Simulation summary

According to LAK, AlO in Imm2 (-1% biaxial strain in the (010) plane) has a direction-averaged hole mass mh (harmonic mean) of 1.385 m₀, a strain energy of 2.654 meV atom⁻¹ and a half-trace of the in-plane stress tensor (compression negative) of -2.665 GPa.
According to DFT (LDA), CdP2 in R3m has a heat of formation of 0.1 eV/atom.
At the PET-OMat-S (machine-learned potential) level, In2Ga2AsSb3 in P3m1 shows a bulk elastic modulus of 41 GPa.
According to EAM (force field), Co2Pt5Ni3 in C2/m (remark: without LO-TO splitting) has an ω_max(Γ) of 245 cm^-1.
According to DFT-PBEsol, Pb3SnTe4 in C2/m (+0.5% biaxial strain in the (001) plane) (remark: doubtful) has an effective mass of electrons of 0.12 m₀.
At the CHGNet 0.3.0 (machine-learned potential) level, Ba3RhC3N3 in P63/m (under 4 GPa pressure) shows a V/N of 19 Å³/atom.
At the DFT-r2SCAN level, RuNi2Cu2Al5 in P4mm shows a V/N of 13 Å³/atom.
At the GFN1-xTB (tight binding) level, In4BP5 in I-4m2 shows a bulk elastic modulus of 78 GPa.
At the r²SCAN+rVV10 level, C12H36Cl12O6S6Tc3 in P-1 (remark: doubtful) shows a direction-averaged hole mass mh (harmonic mean) of 5.342 m₀.
According to SCAN+rVV10, YbFeIn5 in P4/mmm (remark: not the ground state; 4f moments left out) has a net magnetic moment μ of 0.3 μ_B/atom.
According to MACE-MPA-0 (machine-learned potential), Ba3Al2Se6 in I4/mmm has a bulk elastic modulus of 41 GPa.
According to AM05, Mn2AlGaGe2 in Imma (ferromagnetic) has a DOS near EF (about ±0.4 eV) of 0.594 states/eV per atom, a degree of spin polarisation around EF of -42.08 % and a maximum spin magnetic moment on a single atom of 1.674 μ_B.
According to WC, MgAl2Se4 in Ima2 (ordered Ima2 structure) (remark: doubtful: it includes the strain energy of another functional's geometry) has a heat of formation of -0.9 eV/atom.
At the DFT-PBEsol level, ZnGe2O5 in C2/c shows an effective mass of electrons of 0.25 m₀.
According to MACE-MPA-0+D3(BJ) (machine-learned potential), Ge2HfSiO8 in Pmmm (lattice fixed to that of Ge2TiSiO8) has a GH of 129.6 GPa, a Hill-averaged Young's modulus of 340.0 GPa, an isotropic Poisson ratio (VRH) of 0.311, a speed of sound (longitudinal, polycrystalline) of 8.162 km s⁻¹, a shear sound speed (polycrystalline) of 4.272 km s⁻¹ and a Debye temperature ΘD from the average sound velocity of 675.4 K.
According to DFT-HSE06, FeSn2 in Fddd has a V/N of 20 Å³/atom. In the lab, FeSn2 (I4/mcm) shows a volume of 18.97 Å³/atom (diffraction).